Calculated properties

With r²SCAN, we obtain for tetragonal SnGeSi<sub>2</sub>N<sub>4</sub> (space group No. 82) a density of states N(E) averaged over approximately E<sub>F</sub> ± 0.2 eV of 0.139 states/eV per atom.

With HSE06, we obtain for monoclinic CuWO<sub>3</sub>F<sub>2</sub> (space group No. 11) a maximum local spin moment of 0.807 μ_B.

With HSE06, we obtain for trigonal Fe<sub>2</sub>Ga<sub>2</sub>O<sub>5</sub> (space group No. 164) (spins alternating (11-20) planes) (remark: doubtful: it includes the strain energy of another functional's geometry) an energy relative to the ferromagnetically initialized state of 44.38 meV per Fe atom.

With HSE06, we obtain for trigonal Rh<sub>4</sub>NiFe<sub>5</sub> (space group No. 156) a density of states N(E) averaged over approximately E<sub>F</sub> ± 0.2 eV of 0.504 states/eV per atom, a spin polarization near the Fermi level of -33.36 % and a maximum local spin moment of 3.453 μ_B.

With rVV10, we obtain for Ba2Sr2SnGeS8 (space group Pm) a theoretical bandgap of 2.34 eV.

Calculations on tetragonal Ru<sub>4</sub>CoAu<sub>4</sub> (space group No. 139) (-3.6% biaxial strain in the (100) plane) with PBEsol+SOC yield a density of states N(E) averaged over approximately E<sub>F</sub> ± 0.2 eV of 1.149 states/eV per atom, a maximum local spin moment of 1.789 μ_B and a magnitude of the largest atomic orbital magnetic moment of 0.100 μ_B.

Calculations on Y6CoBiSb (space group P-6) (+3% biaxial strain in the (10-10) plane, other dimensions held) with PET-MAD-S 1.6 (machine-learned potential) yield a strain energy of 16.40 meV per atom and a mean biaxial stress (tension positive) of 3.237 GPa.

Calculations on monoclinic Ta<sub>5</sub>Mo<sub>2</sub> (space group No. 12) with MACE-MPA-0 (machine-learned potential) yield a mean atomic volume of 17.4 Å^3/atom.

Calculations on orthorhombic Hf<sub>3</sub>NbCN<sub>3</sub> (space group No. 38) with HSE06 yield a formation energy of -1.47 eV per atom.

With HSE06, we obtain for tetragonal Ba<sub>2</sub>MnMoO<sub>6</sub> (space group No. 123) a mean atomic volume of 13.4 Å^3/atom. Measurements on Ba2MnMoO6 (Fm-3m) find a volume of 13.69 Å³/atom (diffraction).

Calculations on V4FeIr5 (space group P4/mmm) with MACE-MPA-0 (machine-learned potential) yield a formation energy of -0.41 eV per atom.

Calculations on tetragonal MnAu<sub>4</sub>CuGa<sub>2</sub> (space group No. 123) (on the lattice of MnRh4CuGa2) with GGA-PBEsol (remark: doubtful) yield a magnetocrystalline anisotropy energy E<sub>MCA</sub> (positive favors an easy axis) of 0.183 meV per atom and an E<sub>MCA</sub>/V (easy axis positive) of 2.241 MJ/m³.

With PET-OMat-S (machine-learned potential), we obtain for Bi2WO6 (space group Aea2) (-1.5% biaxial strain in the (001) plane) a mean atomic volume of 14.1 Å^3/atom. As measured, unstrained Bi2WO6 (Pca21) has a volume of 13.53 Å³/atom (296 K, diffraction).

Calculations on tetragonal Ba<sub>2</sub>PdS (space group No. 123) with HSE12s (remark: doubtful: the gap is so narrow that the bands may be crossed or inverted) yield a theoretical bandgap of 0.02 eV.

With r²SCAN, we obtain for orthorhombic Pd<sub>2</sub>CuSn (space group No. 51) a formation energy of -0.33 eV per atom.

Calculations on monoclinic CuInSeS (space group No. 9) (P1 order with 67% unlike pairs) with mBEEF (remark: doubtful: it includes the strain energy of another functional's geometry) yield a relative energy E<sub>rel</sub> (reference: Cc ordering) of -0.647 meV per atom.